Computed values

compound & space group & case & functional & remark & result & expt. \\
\hline
GeSb2Se4 & No. 119 & - & r2SCAN+rVV10 & doubtful: it includes the strain energy of another functional's geometry & enthalpy of formation -0.16 eV/atom & - \\
CsPbI2Br & No. 123 & at a pressure of 4 GPa & DFT (PBEsol) & without LO-TO splitting & ω_max(Γ) 169 1/cm & - \\
Mn6MgInC2 & Fm-3m & spins ferromagnetic & MS2 & - & net magnetic moment μ 1.86 μB per atom & - \\
Pt2Co2GeSi3 & No. 6 & - & PET-OMat-S (machine-learned potential) & - & bulk elastic modulus 171 GPa & - \\
MgSc2GeO6 & No. 14 & - & DFT (PBEsol) & - & enthalpy of formation -2.89 eV/atom & - \\
indium gallium oxide (InGaO3) & No. 148 & - & WC & - & electron effective mass 0.18 m_e & - \\
CrIn2TiO6 & P-6m2 & - & PET-OMat-S (machine-learned potential) & - & bulk elastic modulus 160 GPa & - \\
TiVS4 & P-3m1 & -2.4% biaxial strain in the (0001) plane & SCAN & - & net magnetic moment μ 0.14 μB per atom & - \\
KLiHI & No. 99 & +3% biaxial strain in (100), no Poisson relaxation & DFT (PBE) & doubtful & electron effective mass 0.62 m_e & - \\
Zn2SSe & No. 156 & uniaxial strain ∥ [0001]: -0.75% & DFT (PBE) & - & computed band gap Eg 1.44 eV & - \\
Mg2PCl & No. 160 & - & MACE-MPA-0 (machine-learned potential) & without LO-TO splitting & ω_max(Γ) 376 1/cm & - \\
B2 CdAu & - & - & DFT (PBEsol) & - & enthalpy of formation -0.20 eV/atom & formation enthalpy -37.8 kJ/mol \\
Ge2Bi2Te5 & No. 8 & - & DFT (PBEsol) & - & atomic volume 31.1 Å3/atom & - \\
cubic double perovskite Cs2NaBiF6 & - & - & DFT-LDA & - & atomic volume 17.8 Å3/atom & volume 19.40 Å³/atom (diffraction) \\
TaNBr & No. 65 & - & DFT (PBE) & - & enthalpy of formation -0.57 eV/atom & - \\
NbRu3O8 & Cmmm & at 2 GPa & DFT (PBE) & - & lattice constant a 6.660 Å; cell length b 6.762 Å; cell parameter along the c axis 5.783 Å; calculated density 6.684 g/cm³; average nearest-neighbour interatomic distance 1.961 Å; shortest Ru–neighbor distance in the first coordination shell 1.883 Å & - \\
GdGaGe & P-6m2 & - & r2SCAN meta-GGA & - & mean Fermi speed 5.148 10⁵ m/s; max. atomic spin moment ms 6.812 μB & - \\
Cs4IrPtF12 & P-3m1 & - & SevenNet-l3i5 (machine-learned potential) & - & enthalpy of formation -2.23 eV/atom & - \\
Ta2Nb2C3Si & No. 160 & uniaxial strain ∥ [0001]: +0.75% & DFT-LDA & - & lattice constant a 3.098 Å; cell parameter along the c axis 35.65 Å; calculated density 10.28 g/cm³; average nearest-neighbour interatomic distance 2.246 Å; shortest Si–neighbor distance in the first coordination shell 2.793 Å; first-shell Si bond distance (max.) 3.098 Å & - \\
gallium aluminum nitride (GaAlN2) & No. 160 & +3% biaxial strain in (11-20), no Poisson relaxation & HSE06@PBE & - & computed smallest valence-to-conduction band gap at the same k-point 3.380 eV & - \\
gallium aluminum phosphide (Ga2AlP3) & No. 156 & under biaxial strain of +1% in the (11-20) plane & DFT-LDA & - & computed smallest valence-to-conduction band gap at the same k-point 1.540 eV & - \\
cristobalite-type BAsO4 & No. 82 & under biaxial strain of -3% in the (001) plane & TPSS & - & computed smallest valence-to-conduction band gap at the same k-point 4.947 eV & - \\
Pd2SiGe & No. 4 & uniaxial strain ∥ [010]: -3% & DFT (PBE) & - & computed band gap Eg 0.00 eV & - \\
calcium lanthanum sulfide (CaLa2S4) & No. 122 & under biaxial strain of -2% in the (001) plane & SevenNet-0 (machine-learned potential) & - & atomic volume 22.9 Å3/atom & - \\